DFT results

formula, symmetry, method, remark, formation energy [eV/atom], measured
trigonal Au3Cu5Sb8, P-3m1, vdW-DF-cx, -, 0.1, -
trigonal Al3AsSb2, P3m1, DFT (PBEsol), doubtful: it includes the strain energy of another functional's geometry, -0.2, -
SbGaAs2, Pm, RPBE+D3, doubtful: it includes the strain energy of another functional's geometry, 0.0, -
rhombohedral CuInS2, R3m, PET-MAD-S 1.6+D3(BJ) (machine-learned potential), -, -0.6, CuInS2 (I-42d): formation enthalpy = -221.7 kJ/mol
Hg3S2Se, Cm, DFT (PBE), -, -0.1, -
rhombohedral O3Y2, R-3c, r2SCAN+rVV10, -, -3.9, "O3Y2 (cubic, Ia-3): formation enthalpy = -1905 kJ/mol, or -3.949 eV/atom (thermochemical tables)"
orthorhombic CuGdLaO4, Cmcm, SevenNet-l3i5 (machine-learned potential), -, -2.6, -
rhombohedral N2SnZn, R3m, PET-OMAD-S (machine-learned potential), -, 0.0, -
rhombohedral CdHgSeTe, R3m, DFT (PBEsol), -, -0.2, -
trigonal C2PtSi2Sn, P3m1, PET-MAD-S 1.6 (machine-learned potential), -, -0.1, -
cubic EuHfLiO6W, F-43m, DFT (PBEsol), -, -2.7, -
Ti2RuCu, P4mm, DFT (PBE), doubtful: it includes the strain energy of another functional's geometry, -0.2, -
trigonal Al2C4Ta3Ti3, P-3m1, WC, doubtful: it includes the strain energy of another functional's geometry, -0.8, -
orthorhombic Ir2NbO8Ru, Cmm2, DFT (PBEsol), -, -1.4, -
monoclinic MoSi4Zr, P2, DFT (PBE), -, -0.5, -
tetragonal PdSi2Zr, P4/mmm, PET-OMat-S (machine-learned potential), -, -0.6, -